Calculations on the (11-20) surface of Pt2PdNi3 [P3m1] (8.0 Å film) with WC yield a calculated VBM–CBM gap of 0.00 eV. Calculations on the (10-11) face of Al2Cu3 [R-3m] (film 9.3 angstroms in thickness) with PBEsol yield a calculated VBM–CBM gap of 0.00 eV. Measurements on bulk Al2Cu3 (δ) find a band gap of 0 eV (metallic, no gap). With PBEsol, we obtain for the (110) face of InMgSc3 [Cmcm] (film 9.1 angstroms in thickness) a calculated VBM–CBM gap of 0.00 eV. With HSE06, we obtain for the (11-20) face of Ge4Pd2Pt [R-3m] (film 5.9 angstroms in thickness) a calculated VBM–CBM gap of 0.00 eV. Calculations on Ge3HfLa [P6_3/mmc] with r2SCAN+SOC yield a calculated VBM–CBM gap of 0.00 eV. Calculations on the (11-20) face of AlGa4N2P3 [R3m] (film 3.6 angstroms in thickness) with r2SCAN+SOC yield a calculated VBM–CBM gap of 2.69 eV. With HSE12s, we obtain for the (101) surface of Fe2PtPdNi2 [P4/mmm] (7.7 Å film) a calculated VBM–CBM gap of 0.00 eV. Calculations on the (11-20) face of AcCsS2 [R3m] (film 6.6 angstroms in thickness) with r2SCAN yield a calculated VBM–CBM gap of 2.48 eV. Calculations on the (11-20) face of BiPTi2 [P6_3/mmc] (film 9.1 angstroms in thickness) with HSE06 yield a calculated VBM–CBM gap of 0.00 eV. Calculations on the (11-20) face of As3Ga4InN2 [R3m] (film 3.7 angstroms in thickness) with LDA yield a calculated VBM–CBM gap of 1.76 eV. Calculations on the (11-20) face of CNP2Ti4 [P-3m1] (film 7.8 angstroms in thickness) with HSE06 yield a calculated VBM–CBM gap of 0.00 eV. With HSE06, we obtain for C2N4Si [Pn-3m] a calculated VBM–CBM gap of 5.59 eV. Calculations on a 2D sheet of ordered BiOBr0.5I0.5 [P4mm] (thickness 1 layer) with HSEsol yield a calculated VBM–CBM gap of 2.22 eV. As measured, bulk BiOBr0.5I0.5 (alloy, P4/nmm) has a band gap of 1.86 eV (optical absorption edge). Calculations on Ag4Zn3 [I4/mmm] with HSE06 yield a calculated VBM–CBM gap of 0.00 eV. Calculations on the (110) face of CdClO2Sb [P2_1/m] (film 13.2 angstroms in thickness) with SG4 yield a calculated VBM–CBM gap of 2.41 eV. Calculations on the (010) face of MgPb2Se4Sn [C2/m] (film 8.3 angstroms in thickness) with HSE12 yield a calculated VBM–CBM gap of 1.96 eV.